Calculated properties

WC predicts that TaW2 (Fmmm) (remark: doubtful: it includes the strain energy of another functional's geometry) has a ΔEf of -0.07 eV atom⁻¹.
r²SCAN+D3(BJ) predicts that a sheet of gold(I) bromide (AuBr) (P4₂/ncm) (1 ML) has a cleavage energy Ecl of 0.27 J/m2.
GGA-PBE predicts that CoIrSi₂(0 0 1) surface (P2₁) (thickness t = 4.6 Å) has a WF of 4.71 eV.
As measured, Ga2O3 (R-3c) has a smallest direct gap of 5.3 eV (α (corundum)). HSE06@PBE predicts that corundum-type gallium oxide has a calculated lowest direct band-gap energy E_dir of 4.148 eV.
PET-OMAD-S (machine-learned potential) predicts that ordered Ge₀.₅Si₀.₅O₂(1 0 0) surface (Pmn2₁) (thickness t = 5.6 Å) has a specific surface energy of 1.19 J/m2.
HSEsol predicts that a sheet of ordered TiS₀.₅Te₁.₂₅Se₀.₂₅ (remark: doubtful: it includes the strain energy of another functional's geometry) has a ΔE_mix vs. isostructural 2D Ti₂SSe₃ and 2D Ti₂STe₃ of -5.726 meV/atom.
WC gives RuNiCu2Al4 (Cmmm) a N(E) within ~0.4 eV of EF of 0.381 states/eV per atom.
PET-OMat-S (machine-learned potential) gives CGeSiSn (P3m1) an atomic volume of 19.0 Å³/atom.
DFT-LDA predicts that CN₂Zr₃(101̄0) surface (P3̄m1) (thickness t = 11.3 Å) has a calculated VBM–CBM gap of 0.00 eV.
r²SCAN predicts that Al4GaAs2Sb3 (Cm) has an atomic volume of 26.7 Å³/atom.
GGA-PBE gives ordered Ta₀.₅Nb₀.₅C(112̄0) surface (R3̄m) (thickness t = 7.9 Å) a N(E) within ~0.2 eV of EF of 0.488 states/eV per atom.
r²SCAN+D3(BJ) gives a sheet of ordered WSe₁.₅Te₀.₅ (C2/m) (1 ML) a hole effective mass (harmonic mean over directions) of 0.439 m_e.
HSE06@PBE predicts that BiRh₂SbZr₂(112̄0) surface (R3m) (thickness t = 9.0 Å) has a CBM depth below vacuum of 3.54 eV.
r²SCAN predicts that neutral Ir_Nb in IrNbTa₂ (Fm3̄m) (32-atom supercell) has a mean outward relaxation of the nearest neighbours around the defect of -0.002 Å and a greatest distance moved by any host atom of 0.016 Å.
GGA-PBEsol gives CoNi (P6̄m2) a unit cell dimension a of 2.453 Å, a length of lattice vector c of 3.988 Å, a theoretical density of 9.400 g/cc, a mean NN distance of 2.446 Å and a minimum atomic pair distance r_min of 2.446 Å.
PET-OMAD-S (machine-learned potential) gives neutral Ge_Si in ordered RuGe₀.₂₅Si₀.₇₅ (R3) (32-atom simulation cell, with respect to the elemental phases) a defect formation enthalpy ΔHf of 0.80 eV.
rev-vdW-DF2 gives a sheet of SSeZr (P3m1) (N = 3 layers) a hole effective mass (harmonic mean over directions) of 0.211 m_e.
rev-vdW-DF2 predicts that a sheet of GeSb₂Se₄ (R3m) (N = 2 layers) (remark: doubtful) has a WF of 5.80 eV.
r²SCAN gives aluminum thiophosphate (AlPS₄) (I4̄) a unit cell dimension a of 5.590 Å and a length of lattice vector c of 8.709 Å.
Measurements on SiO2 (P3221) find a volume of 13.03 Å³/atom (diffraction). r²SCAN gives α-quartz silica an atomic volume of 12.6 Å³/atom.
r²SCAN predicts that ordered Zr₀.₅Ti₀.₅C(112̄0) surface (R3̄m) (thickness t = 8.0 Å) (remark: doubtful: it includes the strain energy of another functional's geometry) has a specific surface energy of 3.48 J/m2.
GGA-PBE gives Sr2NF (R-3m) an isotropic shear modulus μ (Hill approximation) of 32.01 GPa, a Hill-averaged Young's modulus of 80.19 GPa, a stiffness matrix element C11 of 117.6 GPa, a stiffness matrix element C12 of 32.25 GPa and a stiffness matrix element C13 of 27.37 GPa.
DFT-LDA gives shandite-type Ni₃S₂Sn₂ (remark: doubtful) a N(E) within ~0.4 eV of EF of 0.474 states/eV per atom.
In experiments on TiSi2 (Fddd), the work function is 3.95 eV. GGA-PBEsol gives C54 titanium disilicide(0 0 1) surface (thickness t = 4.3 Å) a WF of 4.05 eV.
RPBE predicts that N substituting for C in Ti3AlC2 (P63/mmc) (1 in 16) has a N(E) within ~0.4 eV of EF of 0.326 states/eV per atom.
DFT-LDA predicts that AuW (Pm3̄m) (remark: doubtful: it includes the strain energy of another functional's geometry) has a mixing enthalpy (reference states: W and Au, both in space group Im3̄m) of 725.2 meV/atom.
r²SCAN gives the (010) surface of Ga4AsSb3 (Cm) (8.5 Å film) an ionisation energy of 4.85 eV.
Measurements on Sb2SeTe2 (R-3m) find a = 4.178, c = 29.896 Å (rhombohedral tetradymite, 300 K, hexagonal setting, powder XRD). PBE+D3(BJ) gives tetradymite-type Sb₂SeTe₂ a unit cell dimension a of 4.181 Å, a length of lattice vector c of 29.24 Å, a theoretical density of 6.503 g/cc, a mean NN distance of 2.981 Å and an average interlayer spacing of 9.746 Å.
When SnO2 (Pbcn) is measured, a = 4.714, b = 5.727, c = 5.214 Å (powder, X-ray diffraction, on the paper's own axes). When SnO2 (tetragonal, P42/mnm) is measured, the density is 6950 kg/m³ (293 K). r²SCAN gives scrutinyite-type tin dioxide a unit cell dimension a of 4.732 Å, a b-axis lattice constant of 5.743 Å, a length of lattice vector c of 5.238 Å, a theoretical density of 7.032 g/cc, a mean NN distance of 2.035 Å and a mean Sn–neighbor distance (6 nearest neighbors) of 2.069 Å.
PBE+D3(BJ) predicts that a sheet of Bi2InSbTe6 (Pm) (2 layers) (remark: doubtful) has a CBM depth below vacuum of 4.90 eV.
PET-MAD-S 1.6 (machine-learned potential) gives LiPSe2 (Cc) a ΔEf of -0.59 eV atom⁻¹.
HSE gives AlIn₂P₂Sb(0 1 0) surface (Imm2) (thickness t = 4.3 Å) an ionisation energy of 4.89 eV.